Computed values

Compound	Symmetry	System	Functional	Remark	Result	experimental value
ordered In0.25Al0.125Ga0.625P0.75Sb0.25	Cm	-	PET-OMAD-S (machine-learned potential)	-	formation energy -0.23 eV per atom	-
distrontium stannate (110) surface	Cmce	7.8 Å thick film	DFT-HSE06	-	E_surf 1.09 J/m2	-
SnGe4C (010) surface	Cm	3.8 Å thick film	DFT (LDA)	doubtful: it includes the strain energy of another functional's geometry	E_surf 0.80 J/m2	-
Sr2Pt4Si3	C2	Sr_Pt (q = 0) (4-fold site), relative to the pure elements, supercell of 36 atoms	AM05	doubtful: it includes the strain energy of another functional's geometry	formation energy 2.02 eV	-
Nb3Se4 (0001) surface	P63/m	8.6 Å thick film	DFT-HSE06	doubtful: it includes the strain energy of another functional's geometry	E_surf 1.11 J/m2	-
K2SiF2Br2Cl2	Fmmm	-	DFT-r2SCAN	doubtful	hole effective mass (harmonic mean over directions) 1.247 m₀	-
ZrTiAs	I4/mmm	-	DFT-HSE06	-	average volume per atom 17.5 Å³/atom	-
CaMo2O4	Cmcm	O_i (q = 0), relative to the pure elements, supercell of 42 atoms	DFT-r2SCAN	-	formation energy -1.04 eV	-
ordered In0.5Ga0.5S0.75Se0.25	Cm	freestanding sheet, 1 ML	HSE06+D3	-	energy of cleavage 0.19 J/m2	-
Bi2SSeCl2	P3m1	Y substituting for Bi (next to 3 Cl and 3 Se), 1 in 8	rVV10	-	energy of substitution -4.37 eV	-
MnN	I4/m	(101) surface, 8.3 Å film	DFT-PBEsol	-	average nearest-neighbor distance 1.772 angstrom; slab thickness between the outermost nuclei 7.204 angstrom; closest atom–atom distance 1.737 angstrom	-
Ca5Bi3O	Fmmm	As_Bi (9-fold site), 1 in every 12 substituted	PET-MAD-S 1.6 (machine-learned potential)	-	energy of substitution -0.67 eV	-
beta-B3Si	-	Tl_Si (site 1 of 2), 1 in every 16 substituted	GW (G₀W₀@HSE06)	doubtful	calculated max. energy gap near EF 0.859 eV	undoped B3Si (Imma): band gap 2.0 eV (diffuse reflectance)
ScPd7Ga2 (100) surface	I4/mmm	6.0 Å thick film	PET-OMAD-S (machine-learned potential)	-	E_surf 1.61 J/m2	-
Ta2Rh2In	-	thin film exposing the (001) face, slab thickness of about 8 Å, surface indexed in the ordered cell	rVV10	-	electronic density of states near the Fermi level (within about 0.2 eV) 1.245 states/eV per atom	-
eulytite (bismuth orthosilicate)	-	Cd_Si, 1 in every 6 substituted	DFT-r2SCAN	-	unit-cell edge length a 10.43 angstrom; mean dopant–neighbour distance over the 4 closest atoms 2.125 angstrom; relative change in volume per atom 3.508 %	-
SrCaNF	R3m	Br_F, 1 in every 13 substituted	DFT-r2SCAN	-	unit-cell edge length a 3.662 angstrom; unit-cell parameter c 18.16 angstrom; mean dopant–neighbour distance over the 6 closest atoms 2.893 angstrom; relative change in volume per atom 3.075 %	-
ZrRuFeSn	F-43m	(110) surface, 6.7 Å film	DFT-r2SCAN	-	E_surf 1.69 J/m2	-
RbLi2InCl6	R-3	In_i (q = 0), 30-atom supercell	DFT (LDA)	-	total magnetic moment per cell 1 μB; maximum atom-resolved spin moment 0.398 μB	-
Cs2Sr2AsBi	P4mm	Ge_Bi, 1 in every 4 substituted	vdW-DF-cx	-	calculated max. energy gap near EF 0.505 eV; calculated E_LUMO − E_HOMO 0.000 eV	-
Pd8Zn2As	Immm	(001) surface, 13.2 Å film	DFT-HSE06	doubtful: it includes the strain energy of another functional's geometry	E_surf 1.31 J/m2	-
Sc6FeSe2 (10-10) surface	P-62m	6.3 Å thick film	DFT-HSE06	-	calculated energy band gap 0.00 eV	-
Zr2Ta3WC6	P-3m1	-	DFT-r2SCAN	-	unit-cell edge length a 3.200 angstrom; unit-cell parameter c 15.67 angstrom	-
Cs2LaAgI6	P-3m1	-	DFT-PBEsol	without LO-TO splitting	highest-frequency Γ mode without LO–TO splitting 151 cm⁻¹	-
AuZn2Ga	P4/mmm	(110) surface, 9.8 Å film	HSE12	doubtful: it includes the strain energy of another functional's geometry	E_surf 0.42 J/m2	-
MgIn6Sn2	P-3m1	(10-11) surface, 8.2 Å film	DFT (LDA)	-	electron work function 3.99 eV	-
Mn2NiO8	P-3	freestanding sheet, 1 ML	r2SCAN+rVV10	-	E_vac − E_VBM 8.14 eV	-
Ca3MgPd8	Cm	neutral Mg-on-Pd antisite (site 3 of 4), 36-atom cell	r2SCAN+D3(BJ)-ATM	-	electronic density of states near the Fermi level (within about 0.4 eV) 0.444 states/eV per atom	-
MnP-type palladium monosilicide (110) surface	-	5.8 Å thick film	rev-vdW-DF2	-	electronic density of states near the Fermi level (within about 0.2 eV) 0.446 states/eV per atom	-
ordered W1.5Mo1.5Al (10-10) surface	R32	4.0 Å thick film	HISS	-	electronic density of states near the Fermi level (within about 0.2 eV) 0.422 states/eV per atom	-
Pd2FePt3Co2Ni2	I4mm	-	PET-OMat-S (machine-learned potential)	-	transverse acoustic velocity vT in polycrystalline form 2.317 km/s; θD^el 325.6 K	-
Ni3ZnSi2	P6/mmm	Va_Si (q = 0), relative to the pure elements, supercell of 36 atoms	DFT-HSE06	doubtful: it includes the strain energy of another functional's geometry	formation energy 3.00 eV	-